TlHfS2Cl [No. 11] was studied in HSE06 hybrid DFT, where its volume equals 27.3 Å³ per atom.
NbW4 [No. 139] was studied in SevenNet-0 (machine-learned potential), where its volume equals 16.6 Å³ per atom.
Within r2SCAN meta-GGA, CrMo3Ru2 [No. 166] ((11-20) plane strained biaxially by +2.4%) (remark: without LO-TO splitting) is found to have a highest zone-center phonon of 367 cm⁻¹.
Within M06-SX, SrGe2Se3 [No. 164] is found to have a computed smallest direct gap of 1.599 eV.
Mg4CdTe5 [No. 119] was studied in DFT (PBEsol), where its bulk modulus equals 37 GPa.
Within r2SCANh, wurtzite beryllium sulfide is found to have a volume of 14.4 Å³ per atom.
B3GaSb4 [No. 156] was studied in r2SCAN meta-GGA, where its volume equals 20.4 Å³ per atom.
La2PdSn3 [No. 8] was studied in DFT (PBEsol) (remark: doubtful), where its phonon-limited resistivity at 300 K equals 159.9 μΩ cm.
Within PET-OMAD-S (machine-learned potential), TiNb2Mo3 [No. 123] is found to have a formation energy of -0.09 eV per atom.
Within r2SCAN meta-GGA, PtNi5 [No. 65] is found to have a density of 11.82 g/cm³, a mean distance to the nearest neighbour of 2.483 Å, a lattice constant a of 3.586 Å, a lattice constant b of 10.67 Å, a lattice constant c of 3.586 Å and a mean distance from the Pt site to its 12 nearest neighbours of 2.552 Å.
Within r2SCAN+D3(BJ), thortveitite-type indium germanate is found to have a volume of 12.9 Å³ per atom. Experimentally, it has a volume of 12.54 Å³/atom (diffraction).
Within r2SCAN meta-GGA, HfVTi2N4 [No. 25] is found to have a density of states within about 0.2 eV of the Fermi level of 0.539 states/eV per atom.
Within r2SCAN-L, Ru3Ga [No. 225] is found to have a density of states within about 0.2 eV of the Fermi level of 1.030 states/eV per atom, a mean Fermi velocity of 2.275 10⁵ m/s, a spin polarisation near the Fermi level of 6.26 % and a largest spin moment on one atom of 1.248 μB.
ZrV2Al2 [P4/mbm] was studied in MACE-MPA-0 (machine-learned potential), where its bulk modulus equals 129 GPa.
CaInP [No. 156] was studied in DFT (PBEsol), where its electron effective mass equals 0.30 electron masses.
MgBiO3 [R-3] (+1% biaxial strain in the (10-10) plane) was studied in DFT (PBEsol) (remark: without LO-TO splitting), where its highest zone-center phonon equals 534 cm⁻¹.